Pb5SSe4 in Immm, +3.6% [001] uniaxial strain
functional: PET-OMat-S (machine-learned potential)
average volume per atom: 30 Å³ per atom

SSeZn2 in P3m1, -2% [11-20] uniaxial strain
functional: PBEsol
average volume per atom: 21 Å³ per atom

Ga3InO6 in Cm, (100) in-plane biaxial strain of +1.2%
functional: CHGNet 0.3.0 (machine-learned potential)
average volume per atom: 12 Å³ per atom

cristobalite-type boron arsenate
functional: revPBE
average volume per atom: 12 Å³ per atom
experiment: volume 11.26 Å³/atom (diffraction)